Simulation summary

formula & space group & case & method & remark & result & experiment \\
\hline
monoclinic Y$_4$Al$_2$O$_9$ (yttrium aluminum oxide) & P2$_1$/c & - & r2SCAN meta-GGA & - & magnetization M 0.00 Bohr magnetons per atom & - \\
rhombohedral AgTaO$_3$ (silver tantalum oxide) & R-3c & gap: HSE06, wavelength: 193, period: 100, width: 30, height: 150 & an index that was given by hand & with an index that was given by hand & extinction ratio of the wire-grid polariser at a wavelength of 193 nm 48.5 dB; wire-grid polarizer transmittance at 193 nm 28 %; thin-film refractive index (n) at λ = 193 nm 2.23; thin-film extinction coefficient (k) at λ = 193 nm 1.13 & - \\
hexagonal TaC (tantalum carbide) & P6$_3$/mmc & - & r2SCAN meta-GGA & - & bulk modulus K 335 GPa & TaC (Fm-3m): bulk modulus = 344 GPa (room-temperature experiment of Brown et al. 1966) \\
Cs3SbTe4 & Pnma & - & r²SCAN+rVV10 & - & atomic volume 46.9 A^3/atom & - \\
Al3CrZr24N32 & I4/mmm & - & r2SCAN meta-GGA & - & atomic volume 12.2 A^3/atom & - \\
hexagonal ScAs (scandium arsenide) & P-6m2 & - & r2SCAN meta-GGA & - & atomic volume 21.4 A^3/atom & ScAs (Fm-3m): volume = 20.39 Å³/atom (diffraction) \\
tetragonal Al$_2$GeSe & I-42d & - & r²SCAN+rVV10 & - & formation energy from the elements -0.42 eV/atom & - \\
YMg9 & R-3m & - & r2SCAN meta-GGA & - & formation energy from the elements 0.03 eV/atom & - \\
orthorhombic Sr$_2$AuScO$_4$ (strontium gold scandium oxide) & Imma & - & r2SCAN meta-GGA & - & optical dielectric constant calculated with r2SCAN 4.23 & - \\
antimonselite (Sb$_2$Se$_3$) & - & - & r²SCAN+rVV10 & - & theoretical density 5.74 g cm⁻³; decomposition energy (negative if stable) -51 meV/atom; cohesive energy E$_c$ 3.03 eV/atom & density = 5.81 g/cm³ (orthorhombic), cohesive energy = 2.82 eV per atom (heats of formation) \\
trirutile MgSb$_2$O$_6$ & - & - & HSE06 hybrid DFT & - & atomic volume 11.2 A^3/atom & volume = 10.97 Å³/atom (diffraction) \\
Li6BeO4 & P63mc & - & r2SCAN meta-GGA & - & G 66 GPa; elastic modulus (E) 161 GPa & - \\